DFT results

[LAK] TiNbCl6 [Fm-3m], at 4 GPa: mean atomic volume = 27 Å³/atom
[DFT (PBE)] AlGa₂PAs₂ [Imm2]: mean atomic volume = 23 Å³/atom
[DFT (PBE)] spinel Ge₃N₄: mean atomic volume = 10 Å³/atom
[PET-OMat-S (machine-learned potential)] α-NaFeO2-type HfSrN₂: mean atomic volume = 14 Å³/atom
[optB88-vdW] β-PdBi₂, -1.2% uniaxial strain along [110]: mean atomic volume = 25 Å³/atom; vs measured: unstrained PdBi2 (I4/mmm): volume = 24.46 Å³/atom (diffraction)
[rigid-ion Morse (force field)] 2H-CuScO₂, +1.6% biaxial strain in the (0001) plane: mean atomic volume = 13 Å³/atom; vs measured: unstrained CuScO2 (P63/mmc): volume = 12.79 Å³/atom (300 K, diffraction)
[PBE+D3(BJ)] In3GaTe4 [P3m1], -1% biaxial strain in the (0001) plane: mean atomic volume = 33 Å³/atom
[SevenNet-l3i5 (machine-learned potential)] L10 ZnPt, +0.5% biaxial strain in the (001) plane: mean atomic volume = 15 Å³/atom; vs measured: unstrained ZnPt (P4/mmm): volume = 14.40 Å³/atom (diffraction)
[revPBE] Sn₂Ag₃Au₃ [Pmm2], at 2.5 GPa: mean atomic volume = 20 Å³/atom
[PET-OMat-S (machine-learned potential)] TiRuNi2Si8 [P2/m], at 2 GPa: mean atomic volume = 14 Å³/atom
[MACE-MPA-0 (machine-learned potential)] 6H-SiC: mean atomic volume = 11 Å³/atom; vs measured: volume = 10.36 Å³/atom (6-layer polytype, diffraction)
[DFT (LDA)] Zr₂CN [C2/m], -1.6% uniaxial strain along [010]: mean atomic volume = 12 Å³/atom
[DFT (r2SCAN)] Al₃Sc₄N₇ [R-3m], R-3m order with 29% unlike pairs: mean atomic volume = 10 Å³/atom
[PET-OMat-S+D3(BJ) (machine-learned potential)] willemite-II Si₃N₄: mean atomic volume = 10 Å³/atom; vs measured: Si3N4 (P63/m): volume = 10.39 Å³/atom (200 K, diffraction)
[GFN1-xTB (tight binding)] Sn₂SiGe₃ [P3m1], +1% biaxial strain in the (0001) plane: mean atomic volume = 27 Å³/atom
[DFT (LDA)] rocksalt ScSb [Fm-3m]: mean atomic volume = 24 Å³/atom; vs measured: volume = 25.14 Å³/atom (diffraction)